Calculated properties

delafossite ScCuO2 in R-3m, #166 by DFT-PBEsol => cell volume per atom 13 Å3/atom [measured: volume 12.75 Å³/atom (diffraction)]
PbS in P63/mmc, #194 by PET-MAD-S 1.6 (machine-learned potential) => cell volume per atom 32 Å3/atom [measured: PbS (Fm-3m): volume 25.91 Å³/atom (150 K, diffraction)]